compound	space group	case	method	result	observed
Cu6AuSi2	C2/m	-	DFT (r2SCAN)	real part of the dielectric function at 633 nm -2.9; dielectric loss factor ε″ at 633 nm wavelength 16	-
NbCoSn	F-43m	-	DFT (r2SCAN)	calculated min. direct gap (incl. SOC) 1.43 eV	-
orthorhombic Ca2 Ga1 Ni9	Cmmm, #65	-	DFT (r2SCAN)	smallest nickel–nickel separation d$_{min}$ 2.40 angstrom; nearest-neighbour bond length d(Ni–Ga) 2.45 angstrom; nearest-neighbour bond length d(Ca–Ni) 2.81 angstrom	-
rhombohedral Co1 F6 Pa1	R$\bar{3}$, #148	-	r²SCAN+U	n-type DOS effective mass 25 m₀; conduction-band effective DOS at 300 K 3.2e+21 cm⁻³; energy separation to the next conduction band of the same spin 0.61 eV; separation between the spin-up and spin-down conduction band minima 0.57 eV; m*$_{DOS}$,h 33 m₀; valence band effective density of states N$_{v}$ at 300 K 4.8e+21 cm⁻³	-
hexagonal La1 O3 Sc1	P6$_{3}$/mmc, #194	-	r²SCAN shifted to the HSE06 gap	n$_{∞}$ 1.96; ε$_{inf}$ 3.83; n(589 nm) 1.99; Δn(λ → ∞) 0.018; birefringence Δn at 589 nm 0.020; V-number 39	La1 O3 Sc1 (Pnma): refractive index = 2.11 (film, ellipsometry at 400 nm)
monoclinic Pm1 Rb2 Sm1 Te4	P2/m, #10	-	r²SCAN+rVV10	ΔE(VB1–VB2) 0.00 eV	-
petalite (LiAlSi$_{4}$O$_{10}$)	-	-	DFT (r2SCAN)	n-type DOS effective mass 0.54 m₀; conduction-band effective DOS at 300 K 9.9e+18 cm⁻³; CB1–CB2 separation 1.20 eV; m$_{h}$* 6.1 m₀; m*$_{DOS}$,h 8.8 m₀; valence band effective density of states N$_{v}$ at 300 K 6.5e+20 cm⁻³	-
orthorhombic B3 Mn2	Cmcm, #63	-	DFT (r2SCAN)	avg. Bader charge (Mn) 0.88 e; avg. Bader charge (B) -0.58 e	-
half-Heusler HoNiBi	-	-	DFT (r2SCAN)	ΔE(VB1–VB2) 0.00 eV	-
trigonal PuCm$_{2}$O$_{6}$	P$\bar{3}$m1, #164	-	DFT (r2SCAN)	formation energy per atom -3.3 eV per atom	-
CaLaNiO4	I4mm	-	r²SCAN+U	magnetic moment on the nickel atom 1.15 μB	-
triclinic C$_{12}$H$_{32}$N$_{2}$O$_{20}$P$_{4}$Sn$_{6}$	P$\bar{1}$, #2	119Sn Mössbauer spectrum	r²SCAN+rVV10	mean isomer shift δ with respect to CaSnO$_{3}$ or SnO$_{2}$ 3.08 mm/s	-